Simulation summary

* C15 LaRu2: rev-vdW-DF2 lattice constant a 7.662 Å; vs observed: a = 7.703 Å (cubic Laves phase)
* ZrAu2 (space group I4/mmm): revPBE+D3 lattice constant a 3.524 Å, lattice constant c 8.743 Å; vs observed: a = 3.544, c = 8.732 Å (MoSi2 type)
* La3CuGeSe7 (space group P6_3): r2SCAN lattice constant a 10.787 Å, lattice constant c 6.194 Å; vs observed: a = 10.62 Å (hexagonal)
* SmPd2Al3 (space group P6/mmm): LDA lattice constant a 5.334 Å, lattice constant c 4.150 Å; vs observed: a = 5.397, c = 4.199 Å (single crystal, 20 K, single-crystal neutron diffraction)
* MgNi3C (magnesium nickel carbide) (space group Pm-3m): rev-vdW-DF2 lattice constant a 3.802 Å; vs observed: a = 3.81 Å (powder)
* hexagonal cerium(III) oxide: r²SCAN+rVV10 lattice constant a 3.863 Å, lattice constant c 6.010 Å; vs observed: a = 3.892, c = 6.059 Å (trigonal A-type sesquioxide, 300 K, neutron powder diffraction)
* Ca5(PO4)3F (space group P63/m): vdW-DF3-opt2 lattice constant a 9.356 Å, lattice constant c 6.855 Å; vs observed: a = 9.367, c = 6.884 Å (fluorapatite, X-ray diffraction)
* orthorhombic silicon diselenide (space group Ibam): vdW-DF3-opt2 lattice constant a 5.976 Å, lattice constant b 9.293 Å, lattice constant c 5.888 Å; vs observed: a = 6.003 Å (quoted from Pearson's Handbook, on the paper's own axes)
* beta-cadmium tellurite (space group Pnma): AM05 lattice constant a 7.473 Å, lattice constant b 14.457 Å, lattice constant c 11.099 Å; vs observed: a = 7.458, b = 14.522, c = 11.046 Å (293 K, diffraction, on the paper's own axes)
* beta-NbPt3: AM05 lattice constant a 4.860 Å, lattice constant b 5.527 Å, lattice constant c 9.261 Å, cell angle β 100.68 degrees; vs observed: b = 5.537 Å (on the paper's own axes)
* KSb (potassium antimonide) (space group P2_1/c): PBEsol lattice constant a 7.133 Å, lattice constant b 6.948 Å, lattice constant c 13.306 Å, cell angle β 114.97 degrees; vs observed: a = 7.156, b = 6.917, c = 13.355 Å (diffraction, on the paper's own axes)
* Fe3Al2Si3O12 (space group Ia-3d): revPBE+D3 (remark: D3 may have made this false) lattice constant a 11.536 Å; vs observed: a = 11.52 Å (almandine)
* tetragonal cesium superoxide: PBE lattice constant a 4.464 Å; vs observed: a = 6.29 Å (CaC2 type, larger face-centred tetragonal cell)
* cubic zirconium tungstate (space group P2_13): optB86b-vdW lattice constant a 9.236 Å; vs observed: a = 9.159 Å (cubic)
* intermetallic TaNi3 (space group P2_1/m): optB88-vdW lattice constant a 4.538 Å, lattice constant b 5.118 Å, lattice constant c 8.641 Å, cell angle β 100.77 degrees; vs observed: a = 4.532, b = 5.125, c = 8.632 Å (quoted cell, on the paper's own axes)
* Cs2Hg3S4 (cesium mercury sulfide) (space group Ibam): PBE0 lattice constant a 6.385 Å, lattice constant b 11.765 Å, lattice constant c 14.616 Å; vs observed: a = 6.278, b = 11.601, c = 14.431 Å (293 K, diffraction, on the paper's own axes)